Calculations on NaYPd₆B (F4̄3m) with r2SCAN meta-GGA yield a shear elastic modulus of 52 GPa and a Young's modulus of elasticity of 138 GPa. Calculations on Zn₂Mn₃O₈ (P6₃mc) with HSE06 hybrid DFT yield a V/N of 10.2 Å³ per atom. Calculations on ordered In₀.₅Al₀.₅F₃ (R3̄) with r2SCAN meta-GGA yield a theoretical density of 4.25 g/cm³, a decomposition energy (negative if stable) of 0 meV/atom and an energy of cohesion of 4.75 eV atom⁻¹. Calculations on Zn₃WN₄ (Pnma) with HSE06 hybrid DFT yield a calculated VBM–CBM gap of 3.57 eV. Experimentally, Zn3WN4 (Pmn21) has a band gap of 4.0 eV (powder, diffuse reflectance). Calculations on Ba₂Sr₃V₃O₁₃ (P3̄) with r²SCAN+U yield a calculated VBM–CBM gap of 2.42 eV. Calculations on RbSr₂I₅ (I4/mcm) with PBEsol, with faces that a learned potential relaxed and DFT didn't yield an E_f (5 nm NP, from slabs relaxed by MLIP, not DFT) of -1.586 eV atom⁻¹. With r²SCAN+rVV10, we obtain for a neutral Te vacancy in Ca2In2As2Te (P63/mmc) (Te-rich) an E_form of 4.23 eV. Calculations on stumpflite (PtSb) with r2SCAN meta-GGA yield a calculated VBM–CBM gap of 0.00 eV. When it is measured, the band gap is 0 eV (B8_1, a metal, no gap).